Calculated properties

r²SCAN run on TiTaO4 (space group I41md) finished: volume = 11.3 Å^3/atom
r2SCANh run on Cu16Cd7Si9Se24S8 (space group Cm), NM calculation finished: volume = 21.4 Å^3/atom
r2SCAN+rVV10 run on Hg4TeSe3 (space group Pmn21) finished: volume = 30.4 Å^3/atom
r²SCAN run on Ti16O (space group P-3m1), NM calculation finished: volume = 16.5 Å^3/atom
r²SCAN run on Hf15TiO32 (space group Im-3m) finished: volume = 10.6 Å^3/atom
r²SCAN run on BaThO3 (barium thorium oxide) (space group Pm-3m) finished: volume = 19.1 Å^3/atom [expt.: volume 17.98 Å³/atom (diffraction)]
LDA run on ZrTaN2 (space group P4/mmm) finished: volume = 10.9 Å^3/atom
r2SCAN+rVV10 run on Hf3V2Ge3 (space group P63/mcm) finished: volume = 16.7 Å^3/atom
r2SCAN+rVV10 run on LiCe3S6 (space group Cmc21) finished: volume = 23.5 Å^3/atom
r2SCANh run on ZrAsSe (space group Immm) finished: volume = 20.5 Å^3/atom
HSE06 run on Ca8Ti7SiO24 (space group I4/m) finished: volume = 10.9 Å^3/atom
r2SCAN+rVV10 run on VRe2O9 (space group Cmc21) finished: volume = 14.8 Å^3/atom [expt.: volume 15.43 Å³/atom (293 K, diffraction)]
r2SCAN+rVV10 run on SmCo4Sn6 (space group I-42m) finished: volume = 18.7 Å^3/atom
r²SCAN run on Hf2ZrN4 (space group Pnma) finished: volume = 11.6 Å^3/atom
r²SCAN run on Sc3Ge7 (space group Cmmm) finished: volume = 18.1 Å^3/atom
r²SCAN run on Ni47AuGe16 (space group I4/mmm) finished: volume = 11.2 Å^3/atom
r²SCAN run on Nb36RhSi23 (space group Pmm2) finished: volume = 15.9 Å^3/atom
optB86b-vdW run on Pt17BO36 (space group P-3m1) finished: volume = 11.6 Å^3/atom
r²SCAN run on Hf3Co8Ga (space group R3m) finished: volume = 13.2 Å^3/atom
r²SCAN run on D023 zirconium trialuminide finished: volume = 17.2 Å^3/atom [expt.: volume 17.28 Å³/atom (diffraction)]
r2SCAN+rVV10 run on ZrSnTe (space group P4/nmm) finished: volume = 24.3 Å^3/atom
r²SCAN run on Li2Mg3Si2 (space group P2/m) finished: volume = 18.2 Å^3/atom
r2SCAN+rVV10 run on Sb(N3)3 (antimony(III) azide) (space group R-3) finished: volume = 14.0 Å^3/atom
r²SCAN run on LaPd5 (space group P6/mmm) finished: volume = 18.4 Å^3/atom [expt.: volume 17.97 Å³/atom (diffraction)]